PBEsol+U predicts that MoSbF6 (R-3) (remark: without LO-TO splitting) has a highest-frequency Γ mode without LO–TO splitting of 516 cm-1.
PET-OMAD-S (machine-learned potential) gives HfNb3P2 (I4mm) (remark: without LO-TO splitting) a highest-frequency Γ mode without LO–TO splitting of 368 cm-1.
DFT (PBEsol) gives ordered Cd0.5Zn0.5Al2O4 (R3m) (remark: without LO-TO splitting) a highest-frequency Γ mode without LO–TO splitting of 818 cm-1.
r2SCAN+D3(BJ) predicts that gamma-indium monoselenide (-1% uniaxial strain along [1-100]) (remark: without LO-TO splitting) has a highest-frequency Γ mode without LO–TO splitting of 230 cm-1. As measured, unstrained InSe (γ (3R), R3m) has a highest zone-centre phonon of 225 cm⁻¹ (single crystal, A1 nonpolar mode, Raman scattering).
DFT-LDA predicts that PbSi5C6 (Pmm2) (remark: without LO-TO splitting) has a highest-frequency Γ mode without LO–TO splitting of 891 cm-1.
SevenNet-l3i5+D3(BJ) (machine-learned potential) gives Sr2Ca4TeSe5 (C2) (remark: without LO-TO splitting) a highest-frequency Γ mode without LO–TO splitting of 225 cm-1.
MACE-MPA-0 (machine-learned potential) gives MgPb5ZnTe7 (R3m) (remark: without LO-TO splitting) a highest-frequency Γ mode without LO–TO splitting of 239 cm-1.
DFT (PBEsol) gives EuCuCoP2 (I-4m2) (remark: without LO-TO splitting) a highest-frequency Γ mode without LO–TO splitting of 342 cm-1.
r2SCAN meta-GGA gives PbSn5Te6 (C2/m) (remark: without LO-TO splitting) a highest-frequency Γ mode without LO–TO splitting of 118 cm-1.
r2SCAN meta-GGA predicts that CdIn2SnO6 (R3) (-1.5% uniaxial strain along [1-100]) (remark: without LO-TO splitting) has a highest-frequency Γ mode without LO–TO splitting of 627 cm-1.
DFT-LDA gives Al2Te3 (aluminum telluride) (I4_1md) (remark: without LO-TO splitting) a highest-frequency Γ mode without LO–TO splitting of 396 cm-1.
PET-OMat-S (machine-learned potential) predicts that Cs2MnI5Br (I4mm) (remark: without LO-TO splitting) has a highest-frequency Γ mode without LO–TO splitting of 230 cm-1.
DFT (PBEsol) gives LaCr2Si2C (P4/mmm) (-0.5% uniaxial strain along [001]) (remark: without LO-TO splitting) a highest-frequency Γ mode without LO–TO splitting of 547 cm-1.
rVV10 gives ZrMoSe3Te (P3m1) (+0.5% biaxial strain in the (0001) plane) (remark: without LO-TO splitting) a highest-frequency Γ mode without LO–TO splitting of 303 cm-1.
r2SCAN meta-GGA gives CaInVF6 (P312) (-0.75% uniaxial strain along [0001]) (remark: without LO-TO splitting) a highest-frequency Γ mode without LO–TO splitting of 500 cm-1.
DFT (PBEsol) gives rock-salt barium oxide (remark: doubtful: two programs disagree under PBEsol; without LO-TO splitting) a highest-frequency Γ mode without LO–TO splitting of 78 cm-1. Measurements on it find a highest zone-centre phonon of 146 cm⁻¹ (infrared TO mode).
HSE06 hybrid DFT gives chalcopyrite CuAlSe2 (I-42d) (+2.25% uniaxial strain along [110], other dimensions held) (remark: without LO-TO splitting) a highest-frequency Γ mode without LO–TO splitting of 360 cm-1.
PET-OMAD-S (machine-learned potential) predicts that CsRb2I3 (P-3m1) (remark: without LO-TO splitting) has a highest-frequency Γ mode without LO–TO splitting of 85 cm-1.
PET-OMAD-S+D3(BJ) (machine-learned potential) predicts that Zn2Pb3Te5 (I-4m2) (remark: without LO-TO splitting) has a highest-frequency Γ mode without LO–TO splitting of 178 cm-1.
r2SCAN meta-GGA gives ordered Mg0.5Zn0.25Cd0.25Se (I-4) (remark: without LO-TO splitting) a highest-frequency Γ mode without LO–TO splitting of 298 cm-1.
r2SCAN+D3(BJ) predicts that Rb2TeO2F4 (I4/m) (remark: without LO-TO splitting) has a highest-frequency Γ mode without LO–TO splitting of 838 cm-1.
PET-OMAD-S (machine-learned potential) gives Ti3Mn (Immm) (at 4.5 GPa) (remark: without LO-TO splitting) a highest-frequency Γ mode without LO–TO splitting of 302 cm-1.
SevenNet-l3i5 (machine-learned potential) gives cubic antiperovskite Sr3SiO (Pm-3m) (remark: without LO-TO splitting) a highest-frequency Γ mode without LO–TO splitting of 256 cm-1.
DFT (PBEsol) gives BaMg (Pm-3m) (remark: without LO-TO splitting) a highest-frequency Γ mode without LO–TO splitting of 158 cm-1.
r2SCAN meta-GGA gives ScCoIr2B2 (Cccm) (-1% biaxial strain in the (010) plane) (remark: without LO-TO splitting) a highest-frequency Γ mode without LO–TO splitting of 857 cm-1.
HSE06 hybrid DFT gives Sr2GaO4 (I4/mmm) (remark: without LO-TO splitting) a highest-frequency Γ mode without LO–TO splitting of 586 cm-1.
r2SCAN meta-GGA gives ordered In0.5Ga0.5S (Pmn2_1) (remark: without LO-TO splitting) a highest-frequency Γ mode without LO–TO splitting of 371 cm-1.
DFT (PBEsol) predicts that ordered Sn0.25Si0.75 (Imm2) (-0.8% uniaxial strain along [001]) (remark: without LO-TO splitting) has a highest-frequency Γ mode without LO–TO splitting of 463 cm-1.
DFT (PBEsol) gives Pb3SnSe3Te (R3m) (-3% biaxial strain in the (0001) plane) (remark: without LO-TO splitting) a highest-frequency Γ mode without LO–TO splitting of 157 cm-1.
SevenNet-0 (machine-learned potential) predicts that Ta2Ti3Ir (R-3m) (remark: without LO-TO splitting) has a highest-frequency Γ mode without LO–TO splitting of 291 cm-1.
MACE-MPA-0 (machine-learned potential) predicts that NiSnF6 (R-3) (-3% uniaxial strain along [0001], other dimensions held) (remark: without LO-TO splitting) has a highest-frequency Γ mode without LO–TO splitting of 602 cm-1.
r2SCAN meta-GGA gives silicon-III (-3% biaxial strain in the (001) plane) (remark: without LO-TO splitting) a highest-frequency Γ mode without LO–TO splitting of 495 cm-1. When unstrained Si (Fd-3m) is measured, the highest zone-centre phonon is 520 cm⁻¹ (Raman scattering).